We ran r²SCAN+D3(BJ) on cubic antiperovskite Ca$_3$GeO (Pm-3m) and found that its volume is 21 A^3/atom. In experiments on it, the volume is 21.14 Å³/atom (diffraction).